Calculated properties

Bi1 In1 Sb2 Te6, freestanding sheet, biaxial strain ε∥ = -1.2%
functional: PET-OMat-S (machine-learned potential)
strain-induced change in total energy: 1.965 meV/atom
mean in-plane stress (σxx + σyy)/2 (negative in compression): -0.812 N/m

HfZr3N4 (Cmmm)
functional: GGA-PBE
mean atomic volume: 12 Å3/atom

Co2 Ga5 Ru3 (R-3m, #166), biaxial ε∥ = +1.5%, (0001) plane
functional: DFT-LDA
remark: doubtful
electronic density of states near the Fermi level (within about 0.2 eV): 0.621 states/eV per atom

SnMoN2Br2 (P-6m2)
functional: GGA-PBE
remark: doubtful
electronic density of states near the Fermi level (within about 0.2 eV): 0.188 states/eV per atom
maximum local spin moment: 0.901 μ_B

3C-SiC (F-43m), +0.5% biaxial strain in the (001) plane
functional: Tersoff (force field)
strain-induced change in total energy: 0.765 meV/atom
mean in-plane stress (negative in compression): 2.414 GPa

Mn1 Zn1 (Pm-3m, #221)
functional: GGA-PBE
mean atomic volume: 14 Å3/atom
experiment: volume = 14.47 Å³/atom (diffraction)

Ge1 Si1 Sn2 (Pmm2, #25), biaxial ε∥ = +2%, (001) plane
functional: r²SCAN
remark: doubtful
electronic density of states near the Fermi level (within about 0.2 eV): 0.035 states/eV per atom

Mn1 Ni1 P2 S6 (C2, #5)
functional: rev-vdW-DF2
magnetization M: 0.3 μB per atom

Pb2LaNbO6 (Pmm2)
functional: DFT-LDA
theoretical electronic band gap: 1.7 eV

Al1 Ga2 In2 P5 (R3m, #160)
functional: PBE+D3
theoretical Eg^dir: 0.755 eV

Ga2 P1 Sb1 (R3m, #160), biaxial ε∥ = +1%, (0001) plane
functional: SevenNet-0 (machine-learned potential)
mean atomic volume: 25 Å3/atom

CaTiO3 (calcium titanium oxide) (Pm-3m, #221), at the lattice parameters of CaSnO3
functional: revTPSS
effective mass of electrons: 0.63 mₑ

Fe (Im-3m), +1.6% biaxial strain in the (001) plane
functional: DFT-LDA
ρ: 8.771 g/cm3
mean NN distance: 2.395 Å
smallest first-neighbour distance of iron: 2.395 Å
largest Fe–ligand distance in the first coordination shell: 2.395 Å
strain component in the direction normal to (001): -1.645 %
experiment: unstrained Fe (bcc, Im-3m): density = 7.8 g/cm³

In2GaP3 (Cc)
functional: MACE-MPA-0 (machine-learned potential)
shear modulus (VRH average): 32.92 GPa
Young's modulus E in the Hill approximation: 85.70 GPa
highest Γ-point phonon frequency of the simulation cell: 334.0 cm⁻¹
configurational energy (Imm2 ordering taken as zero): -1.364 meV/atom

AlP (aluminium phosphide) (P-6m2, #187)
functional: DFT-LDA
E_form: -0.1 eV atom⁻¹
experiment: AlP (zinc blende, F-43m): formation enthalpy = -167 kJ/mol, or -0.865 eV/atom (298 K)

Br2 Ca1 Cl2 Mg1 (Cm, #8)
functional: PBE+D3(BJ)
reciprocal of the direction-averaged inverse hole effective mass: 1.281 mₑ

FeS2 (iron disulphide) (Pnnm, #58), at the lattice parameters of FeSe2
functional: PET-OMAD-S (machine-learned potential)
shear modulus (VRH average): 76.54 GPa
Young's modulus E in the Hill approximation: 161.9 GPa
Poisson's ratio (Hill): 0.058
polycrystalline longitudinal elastic wave velocity vl: 6.245 km/s
vt (polycrystal): 4.279 km/s
Debye characteristic temperature from elastic data: 552.0 K
experiment: unstrained FeS2 (Pa-3): transverse speed of sound = 5.006 km/s (295 K, Voigt-Reuss-Hill average of measured elastic constants), Debye temperature = 645 K (from Debye-type fit to thermal expansion); unstrained FeS2 (pyrite, Pa-3): shear modulus = 132.5 GPa (isotropic polycrystalline average), Young's modulus = 286.8 GPa (298 K, average value), Poisson's ratio = 0.137, longitudinal speed of sound = 8.4 km/s

B1 Ga1 P1 Sb1 (Pmm2, #25)
functional: DFT-LDA
remark: without LO-TO splitting
highest phonon wavenumber at q = 0 (without LO–TO splitting): 713 cm⁻¹

BP (P-6m2)
functional: GFN1-xTB (tight binding)
electronic density of states near the Fermi level (within about 0.2 eV): 0.415 states/eV per atom
mean Fermi velocity ⟨vF⟩: 10.27 10⁵ m/s
ΔE relative to the ZB phase: 1160 meV/atom

O3 Pr1 Sm1 (P3m1, #156)
functional: HSE
magnetization M: 1.4 μB per atom

VO2 (vanadium dioxide) (I4/m, #87), at a pressure of 5 GPa
functional: SevenNet-0 (machine-learned potential)
remark: doubtful: it relaxed to a cell whose proportions differ from the given one's by over 8%
mean atomic volume: 12 Å3/atom
experiment: VO2 (P21/c) at ambient pressure: volume = 9.84 Å³/atom (diffraction)

O5 V1 W1 (I4mm, #107), at a pressure of 6 GPa
functional: GGA-PBE
electronic density of states near the Fermi level (within about 0.2 eV): 0.311 states/eV per atom

Heusler LuCu2In
functional: RPBE
E_form: -0.3 eV atom⁻¹

fcc aluminum
functional: GGA-PBE
electronic density of states at the Fermi level N(EF): 0.396 states/eV per atom
mean Fermi velocity ⟨vF⟩: 15.10 10⁵ m/s
shear modulus (VRH average): 31.52 GPa
Young's modulus E in the Hill approximation: 83.41 GPa
second-order elastic constant C11: 114.4 GPa
second-order elastic constant C12: 60.70 GPa
experiment: shear modulus = 25.5 GPa (polycrystal, 293 K), Young's modulus = 70 GPa (bulk), C11 = 107 GPa (fcc, single crystal), C12 = 60.41 GPa (single crystal, 300 K)